formula & space group & case & expt. & functional & result \\
\hline
PdSc$_{6}$Te$_{2}$ & Pnma, #62 & - & - & r2SCAN & atomic volume 23.1 Å³/atom \\
PtPdSe$_{2}$ & Pmmm, #47 & (0 1 1)-oriented surface & - & r2SCAN & surface energy per unit area 0.52 J m⁻² \\
Pt2TlBi3 & P-3m1 & - & - & r2SCAN+rVV10 & atomic volume 26.0 Å³/atom \\
NaGaO2 & Pna21 & temperature: 300 & - & r2SCAN & r2SCAN BTE lattice thermal conductivity along c at 300 K 9.51 W m-1 K-1 \\
BiY$_{2}$O & P4/nmm, #129 & - & - & r2SCAN & formation energy per atom -2.13 eV atom⁻¹ \\
BiSnIn & P6$_{3}$/mmc, #194 & (21$\bar{3}$0)-oriented surface & - & r2SCAN+rVV10 & work function Φ 4.03 eV \\
Al$_{4}$ScN$_{5}$ & Cmc2$_{1}$, #36 & NSP calculation & Sc0.20Al0.80N (wurtzite, P63mc): band gap 5.4 eV (film, optical absorption) & r2SCAN & calculated band-gap energy 3.57 eV \\
MgAg$_{2}$F$_{8}$ & P2$_{1}$/c, #14 & - & - & HSE06 & calculated band-gap energy 3.40 eV \\
Li$_{2}$BC & R3m, #160 & - & - & r2SCAN & magnetic moment per atom 0.00 Bohr magnetons per atom \\
MgZn3S4 & I-42m & - & - & r2SCAN+rVV10 & atomic volume 20.1 Å³/atom \\
BiBaNa & Pnma, #62 & temperature: 300 & - & Boltzmann equation in PET-MAD, on a structure that the potential relaxed and DFT didn't & mean LTC at 300 K (phonon Boltzmann equation, machine-learned force field) 1.26 W m-1 K-1; largest principal value of the lattice thermal conductivity tensor at 300 K (machine learning interatomic potential, phonon BTE) 1.41 W m-1 K-1; lattice thermal conductivity along the least conductive direction at 300 K (BTE, machine-learned potential) 0.99 W m-1 K-1; anisotropy factor κ$_{lat}$(max)/κ$_{lat}$(min) at T = 300 K from the BTE with MLIP force constants 1.42; isotropic average of κ$_{l}$ at 300 K in the absence of isotopic disorder (MLFF-based Boltzmann transport calculation) 1.27 W m-1 K-1; average phonon linewidth as a percentage of frequency at 300 K from a BTE calculation with a machine learning potential (MLP) 1.97 % \\
calcite-type AlBO3 & R-3c & - & - & r2SCAN & high-frequency dielectric constant 3.04; minimum optical phonon frequency at q = 0 323 cm^-1; highest zone-centre vibrational frequency including the LO shift 1455 cm^-1 \\
Mo$_{3}$N$_{4}$H & P3m1, #156 & - & - & PBEsol & G 93 GPa; elastic modulus 246 GPa \\
GaZn$_{2}$SbSe$_{2}$ & Imm2, #44 & (1 3 2)-oriented surface & - & r2SCAN & surface energy per unit area 0.43 J m⁻² \\
Ti$_{7}$Na$_{6}$O$_{14}$ & R$\bar{3}$, #148 & - & - & r2SCAN & G 79 GPa; elastic modulus 196 GPa \\
Nb$_{2}$TiZr$_{3}$N & Fd$\bar{3}$m, #227 & - & - & r2SCAN & magnetic moment per atom 0.20 Bohr magnetons per atom \\